Simulation summary

According to DFT-PBEsol, CaMg₂CdO₄ (#65) has an εs of 33.8. According to DFT (r2SCAN), Co₂VSi₂ (#139) has a mass density of 6.167 g/cm3, an average nearest-neighbour interatomic distance of 2.299 Å, a cell length a of 3.541 Å, a lattice parameter c of 9.664 Å and a V-site bond length averaged over the 16 nearest neighbours of 2.871 Å. According to DFT-PBEsol, PtCu5 (P-62m) has a theoretical band gap Eg of 0.00 eV. At the LDA+SOC level, Sc₃Pt₂Zn (#123) (remark: doubtful) shows an average DOS within approximately ±0.2 eV of the Fermi level of 0.566 states/eV per atom. At the DFT-PBEsol level, Sr4TeSe3 (R-3m) shows a stiffness matrix element C13 of 29.65 GPa, a stiffness matrix element C33 of 68.66 GPa, a stiffness matrix element C44 of 35.62 GPa, an isotropic Poisson ratio (VRH) of 0.237, a longitudinal sound velocity vl (polycrystalline) of 4.072 km s⁻¹ and a vt (polycrystal) of 2.389 km s⁻¹. According to PET-OMAD-S (machine-learned potential), Nb (#70) (-0.75% biaxial strain in the (010) plane) has a strain energy of 1.057 meV per atom and a half-trace of the in-plane stress tensor (compression negative) of -1.303 GPa. At the DFT (r2SCAN) level, CoGe2 (Cmce) (+5.4% shear strain between [001] and [100]) (remark: without LO-TO splitting) shows a highest-frequency Γ mode without LO–TO splitting of 297 1/cm. At the AM05+SOC level, Zr₃MnO (#221) shows a magnetization M of 0.57 μB/atom. According to PET-OMat-S (machine-learned potential), Lu (P63/mmc) (+1% biaxial strain in the (11-20) plane) has an average volume per atom of 29.9 Å3/atom. As measured, unstrained Lu (P63/mmc) has a volume of 29.50 Å³/atom (diffraction). At the DFT (r2SCAN) level, Ti₂CuAl₅ (#65) shows an electrical resistivity at 300 K of 9.5 micro-ohm cm. At the DFT-PBEsol level, AlGa₃TiO₈ (#8) (at 5 GPa) shows an average volume per atom of 10.6 Å3/atom. At the SevenNet-l3i5 (machine-learned potential) level, LiO₈ (#22) shows a lowest zone-centre optic mode frequency (negative when imaginary) of -167.5 1/cm. According to DFT-PBEsol, YScIn₂N₄ (#123) (+1.2% biaxial strain in the (001) plane) has a theoretical band gap Eg of 0.00 eV. At the r²SCAN+D3(BJ)-ATM level, Ca₄Cd₄SiGe₃ (#107) shows a theoretical band gap Eg of 0.00 eV. At the DFT-PBEsol level, GaN (+1% biaxial strain in the (10-10) plane) shows an average volume per atom of 11.5 Å3/atom. Experiment gives unstrained GaN (P63mc) a volume of 11.52 Å³/atom (diffraction). According to r²SCAN-L, CdLuNO (#51) has an average electron effective mass of 0.24 m₀.